DFT results

Within r2SCAN+rVV10, Ge2Sc2S2Te3 [R3m] (remark: without LO-TO splitting) is found to have an ω<sub>max</sub>(Γ) of 355 cm⁻¹. K3InCl6 [R-3] was studied in MS2 (remark: doubtful: it includes the strain energy of another functional's geometry), where its formation enthalpy equals -1.8 eV atom⁻¹. Within AM05, hexagonal Zr<sub>4</sub>GaZnC<sub>2</sub> [P-6m2] is found to have a formation enthalpy of -0.7 eV atom⁻¹. CuZn2Ge [Pmm2] was studied in LDA, where its density of states within about 0.2 eV of the Fermi energy equals 0.285 states/eV per atom and its mean carrier speed at the Fermi energy equals 9.514 10⁵ m/s. Within PBEsol0, zinc blende ZnO (uniaxial strain ε = +2.4% along [001]) is found to have a calculated electronic band gap of 3.0 eV. Measurements on unstrained ZnO (zinc blende, F-43m) find a band gap of 3.27 eV. LiZnBO3 [P-1] was studied in HSE06, where its calculated minimum vertical band gap equals 5.785 eV. Within r²SCAN, CaPdAg [Imma] (on the lattice of CaPdCu) is found to have a ⟨d<sub>NN</sub>⟩ of 2.753 Å and a ⟨d<sub>NN</sub>⟩ (Ag site, 6-fold coordination) of 2.621 Å. Zr3C2 [P-3m1] (+1.5% biaxial strain in the (11-20) plane, other dimensions held) was studied in r²SCAN (remark: without LO-TO splitting), where its ω<sub>max</sub>(Γ) equals 550 cm⁻¹. Mg2IrSi2 [P4/mbm] was studied in PBEsol (remark: without LO-TO splitting), where its ω<sub>max</sub>(Γ) equals 467 cm⁻¹. Within r2SCAN+D3(BJ), monoclinic LaHTe<sub>2</sub> [P2<sub>1</sub>/m] is found to have a calculated electronic band gap of 1.6 eV. trigonal Cd<sub>3</sub>Hg<sub>2</sub>Zn<sub>3</sub>S<sub>8</sub> [P3m1] ((0001)-plane biaxial strain: -1%) was studied in EV93, where its calculated minimum vertical band gap equals 1.217 eV. Within TPSS, Zr2CuB2 [Cmmm] (at the lattice parameters of Ti2CuB2) is found to have a density of states within about 0.2 eV of the Fermi energy of 0.439 states/eV per atom. cubic Mo<sub>3</sub>Cu [Pm-3n] was studied in EAM (force field), where its incompressibility equals 198 GPa. tetragonal HfPbO<sub>4</sub> [I4<sub>1</sub>md] was studied in PET-MAD-S 1.6 (machine-learned potential), where its volume equals 13 Å3/atom. Within evGW0@r2SCAN, CsIO3 [Pmn21] is found to have an absorption edge at α = 10 μm⁻¹ of 5.166 eV, a reflectance at 589 nm of 10.16 %, a refractive index at a wavelength of 589 nm of 1.936, a k (589 nm) of 0.000, a refractive index at a wavelength of 193 nm of 2.189 and a k (193 nm) of 0.776. monoclinic KAgCdS<sub>2</sub> [P2/c] was studied in r²SCAN, where its volume equals 26 Å3/atom. Within LDA, orthorhombic NiCuC<sub>4</sub>N<sub>4</sub> [Cmcm] (remark: doubtful: it includes the strain energy of another functional's geometry) is found to have a formation enthalpy of 0.4 eV atom⁻¹. Ca2RuRhGe2 [P-4m2] (on the lattice of Sr2RuRhGe2) was studied in PBEsol+SOC, where its density of states within about 0.2 eV of the Fermi energy equals 0.609 states/eV per atom. Within PBEsol, rhombohedral BaB<sub>2</sub>GeO<sub>6</sub> [R-3] (uniaxial strain ε = -1.5% along [0001]) is found to have a calculated electronic band gap of 4.2 eV. Mg2CdZn2O5 [R-3m] (-0.75% uniaxial strain along [1-100]) was studied in PET-MAD-S 1.6 (machine-learned potential) (remark: doubtful: the result may have an error that comes from the set-up or the analysis), where its Tr(κ<sub>L</sub>)/3 at 300 K equals 6.508 W m⁻¹ K⁻¹, its phonon thermal conductivity κ<sub>ph</sub> in the plane normal to c at 300 K equals 7.279 W m⁻¹ K⁻¹, its κ<sub>L</sub>,c(300 K) equals 4.966 W m⁻¹ K⁻¹ and its κ<sub>l</sub>,avg (300 K, no isotope scattering) equals 6.617 W m⁻¹ K⁻¹. Within PBEsol, trigonal RuIr<sub>2</sub> [P-3m1] is found to have an ab-plane ρ × λ of 3.721 10⁻¹⁶ Ω m² and a c-axis resistivity–mean free path product of 4.894 10⁻¹⁶ Ω m². Within rigid-ion Morse (force field), trigonal MgO [P3m1] is found to have a volume of 12 Å3/atom. In the lab, MgO (Fm-3m) shows a volume of 9.34 Å³/atom (diffraction). rhombohedral InPO<sub>2</sub> [R-3m] was studied in r²SCAN, where its crystallographic density D<sub>x</sub> equals 5.317 g/cm^3, its ⟨d<sub>NN</sub>⟩ equals 2.018 Å, its lattice parameter a equals 3.220 Å, its c equals 18.56 Å and its ⟨d<sub>NN</sub>⟩ (P site, 2-fold coordination) equals 1.966 Å. tetragonal ordered Ta<sub>0.125</sub>Nb<sub>0.875</sub> [P4/mmm] (using the TaW<sub>7</sub> cell parameters) was studied in LDA, where its density of states within about 0.2 eV of the Fermi energy equals 1.359 states/eV per atom.